1. Ga$_3$B$_2$As$_4$Sb (Cm): DFT (PBEsol) average DOS within approximately ±0.2 eV of the Fermi level 0.046 states/eV per atom
2. Ca2AgY (P4mm), on the lattice of Ca2MgY: DFT (r2SCAN) intrinsic resistivity at 300 K 42 uOhm cm
3. PbCl$_2$F (I4/mmm): rev-vdW-DF2 calculated bandgap energy 0.9 eV
4. 3R-NbSe$_2$, +0.5% biaxial strain parallel to (0001): BEEF-vdW mean atomic volume 24 A^3/atom; vs measured: unstrained NbSe2 (R3m): volume 21.62 Å³/atom (diffraction)
5. In3PAs2 (P3m1), on the lattice of In3PSb2: rMS-RPBEl calculated bandgap energy 0.0 eV; vs measured: unstrained In3PAs2 (alloy, F-43m): band gap 0.7 eV (0 K, transmission edge and photoluminescence)
6. In$_2$Ga$_3$As$_4$Sb (R3m): PET-OMAD-S (machine-learned potential) frequency of the lowest Γ-point optical mode (negative values denote imaginary frequencies) 30.64 cm-1
7. Y2NS (P63/mmc): r2SCAN-L (remark: doubtful: it includes the strain energy of another functional's geometry) heat of formation -2.0 eV/atom
8. Zn$_2$AlGa$_3$O$_8$ (R-3m): DFT (LDA) (remark: doubtful: it includes the strain energy of another functional's geometry) mixing energy relative to ZnGa$_2$O$_4$ and ZnAl$_2$O$_4$ in the Fd-3m structure 5.516 meV per atom